Simulation summary

rhombohedral Bi2Te3 (R-3m), at 3 GPa by M06-2X -> calculated band gap 3.05 eV; vs lab value: Bi2Te3 (R-3m) at ambient pressure: band gap = 0.13 eV (298 K)
MgInCl3 (Pm-3m, #221) by HSE06 hybrid DFT -> calculated band gap 4.39 eV
digallium pentatelluride (I4/m, #87) by DD-PBE0 -> calculated band gap 1.36 eV; vs lab value: Ga2Te5 (I4/m): smallest direct gap = 1.36 eV (film, optical absorption corrected for scattering)
Ca2Pd2In (Immm, #71) by rev-vdW-DF2 -> calculated band gap 0.00 eV
tetragonal lead(II) titanate (P4mm, #99), -1.2% [100] uniaxial strain by HSE06 hybrid DFT -> calculated band gap 3.01 eV
Ga3AlSbN3 (Pm, #6) by r2SCAN meta-GGA -> calculated band gap 0.00 eV
Ti4Pt3NiGe4 (R3m, #160) by r2SCAN0 -> calculated band gap 1.97 eV
Zr3VC2N2 (R-3m, #166) by DFT (PBEsol) (remark: not the ground state; doubtful) -> calculated band gap 0.00 eV
SrCoF6 (R-3m), +2.25% uniaxial strain along [1-100] by HSE06 hybrid DFT (remark: doubtful: a missing or small moment may come from starting with too little spin, or none) -> calculated band gap 3.10 eV
ZrTi2CuGa2 (I4/mmm, #139) by r2SCAN meta-GGA -> calculated band gap 0.00 eV
seleninyl difluoride (P1, #1), P = 3 GPa by LMBJ -> calculated band gap 4.88 eV
Hf2TaAl (P4/mmm, #123) by HISS -> calculated band gap 0.00 eV
Y4VP2Se (P2/m, #10) by HSE06 hybrid DFT -> calculated band gap 0.00 eV
Sc3AlN (Pm-3m) by HSE06 hybrid DFT -> calculated band gap 0.00 eV
In3As2 (R-3m, #166) by r2SCAN meta-GGA -> calculated band gap 0.00 eV
MgAl2Se4 (P-42m, #111) by revPBE0 -> calculated band gap 3.85 eV
NbCd3 (Pm-3m, #221), constrained to the NbIr3 lattice by HSE06 hybrid DFT -> calculated band gap 0.00 eV
Pb3ZnSn2Te6 (Amm2, #38), constrained to the Pb3CdSn2Te6 lattice by DFT-LDA -> calculated band gap 0.00 eV
LaInSiSn (Pmmm, #47), constrained to the LaInGaSn lattice by SCAN+rVV10 -> calculated band gap 0.00 eV
magnesium aluminium oxide spinel (Fd-3m, #227), +1.2% [111] uniaxial strain by LMBJ -> calculated band gap 7.59 eV
TiVN (P4/mmm, #123) by HISS -> calculated band gap 0.00 eV
Ag2In (Pmmn, #59) by HSE06 hybrid DFT -> calculated band gap 0.00 eV
BaTcN3 (Cmcm) by r2SCAN+rVV10 -> calculated band gap 0.00 eV
Ga3Al2P2N3 (R3m, #160) by DFT-LDA -> calculated band gap 0.00 eV
ordered Mo0.5W1.5Ta (Amm2, #38) by HSE06 hybrid DFT -> calculated band gap 0.00 eV
Cs2AuBr (P4/mmm, #123) by DD-RSH-CAM -> calculated band gap 3.16 eV
AsSBr (P63mc) by DD-PBE0 -> calculated band gap 1.83 eV; vs lab value: AsSBr (phase not stated): optical gap = 2.67 eV (absorption edge)
Sr2TeI2 (P-3m1, #164) by DFT-LDA -> calculated band gap 2.42 eV
WAl (P4/mmm, #123) by HSE06 hybrid DFT -> calculated band gap 0.00 eV
In3B4P4As3 (R3m, #160) by HSE06 hybrid DFT -> calculated band gap 0.00 eV
β-NiMn, +1.5% [111] uniaxial strain by HISS -> calculated band gap 0.00 eV; vs lab value: unstrained NiMn (L1_0, P4/mmm): band gap = 0 eV (a metal, no gap)
nitrogen monosulfide (P21/c, #14), P = 6 GPa by HSE06+D3 (remark: doubtful: a label or description may not fit the structure that was computed) -> calculated band gap 2.33 eV